| formula | symmetry | system | functional | remark | result | expt. |
|---|---|---|---|---|---|---|
| CuSe₃Br | Pmna | - | HSE06+D3 | - | calculated least direct gap 1.91 eV | - |
| HoIr₂ | Fd3̄m | - | revPBE+D3 | - | formation energy -0.77 eV/atom | - |
| antifluorite Rb₂O | - | - | rVV10 | - | lattice constant a 6.795 Å | a = 6.742 Å (cubic) |
| LiMgVO₄ | Cmcm | - | r2SCAN0 | - | lattice constant a 5.591 Å; lattice constant b 8.512 Å; lattice constant c 6.174 Å | a = 5.628, b = 8.612, c = 6.238 Å (293 K, diffraction, on the paper's own axes) |
| alpha-TiPd | - | - | rev-vdW-DF2 | - | spin moment of Ti 0.00 μB | - |
| KBiSe2 | R-3m | - | rev-vdW-DF2 | - | volume 30.2 Å³/atom | volume = 30.22 Å³/atom (298 K, diffraction) |
| AlH₃ | R3̄c | - | PBE+D3 | - | lattice constant a 4.340 Å; lattice constant c 11.736 Å | a = 4.449, c = 11.804 Å (α) |
| NbNi3 | Pmmn | - | HSEsol | - | lattice constant a 4.182 Å; lattice constant b 4.983 Å; lattice constant c 4.462 Å | a = 4.26, b = 5.116, c = 4.565 Å (diffraction, on the paper's own axes) |
| K₂Mg(CO₃)₂ | R3̄m | - | DFT-HSE06 | - | lattice constant a 5.153 Å; lattice constant c 17.621 Å | a = 5.155, c = 17.31 Å (298 K, synchrotron powder XRD) |
| Ag8GeS6 | Pna21 | - | DFT-PBE | it relaxed far from the starting structure | formation energy -0.14 eV/atom | formation enthalpy = -310 kJ/mol, or -0.214 eV/atom (298 K, EMF) |
| Cs2AgBiCl6 double perovskite | Fm-3m | - | DFT (LDA) | - | lattice constant a 10.487 Å | a = 10.793 Å (cubic double perovskite, single crystal, 298 K, single-crystal X-ray diffraction) |
| NaSb | P21/c | - | DFT-PBEsol | - | formation energy -0.32 eV/atom | formation enthalpy = -15.8 kcal/mol (monoclinic, 298 K) |
| rhombohedral B₄C | R3̄m | on the r2SCAN structure | HISS | - | calculated least direct gap 3.01 eV | band gap = 2.09 eV (boron carbide, exact stoichiometry not stated; later revised value) |
| Ba₂SmInTe₅ | Cmc2₁ | - | DFT-HSE06 | - | lattice constant a 4.577 Å; lattice constant b 20.521 Å; lattice constant c 14.306 Å | a = 4.535, b = 20.151, c = 14.086 Å (153 K, diffraction, on the paper's own axes) |
| rhombohedral LaAlO₃ | R3̄c | - | DFT-PBE | - | isotropic shear modulus 95.7 GPa; isotropic Young's modulus 244 GPa; isotropic Poisson's ratio 0.275; elastic constant C11 319 GPa; elastic constant C12 129 GPa; elastic constant C13 93.4 GPa | C11 = 337 GPa (Brillouin scattering and ultrasound), C12 = 151 GPa (Brillouin scattering and ultrasound), C13 = 93 GPa (Brillouin scattering and ultrasound) |
| YNi₂B₂C | I4/mmm | - | BLYP | - | bulk modulus 164 GPa | bulk modulus = 200 GPa (298 K, compression under pressure) |
| double perovskite Ba₂MgWO₆ | - | - | optB88-vdW | - | formation energy -3.07 eV/atom | - |
| CdCl2-type NiCl₂ | R3̄m | - | PBE0 | - | electronic permittivity 3.09 | - |
| CrOCl | Pmmn | - | revPBE | it relaxed far from the starting structure | spin moment of Cr 2.45 μB | - |
| CsH₂PO₄ | P2₁/m | - | optB88-vdW | - | elastic constant C33 42.0 GPa; elastic constant C44 10.1 GPa; elastic constant C66 10.6 GPa | - |
| CaZn₂N₂ | P3̄m1 | - | AM05 | - | volume 12.1 Å³/atom | - |
| galenobismutite (PbBi₂S₄) | - | - | vdW-DF-cx | - | bulk modulus 57 GPa | bulk modulus = 51 GPa (galenobismutite, single crystal, third-order Birch-Murnaghan fit to 20.9 GPa, X-ray diffraction under pressure) |
| Li₂SiO₃ | Cmc2₁ | on the r2SCAN structure | an optimally tuned hybrid | - | calculated band gap 9.31 eV | - |
| kieserite-type FeSO₄·H₂O | - | - | r2SCAN0 | - | formation energy -1.54 eV/atom | formation enthalpy = -297.3 kcal/mol for FeSO4(H2O) (szomolnokite) |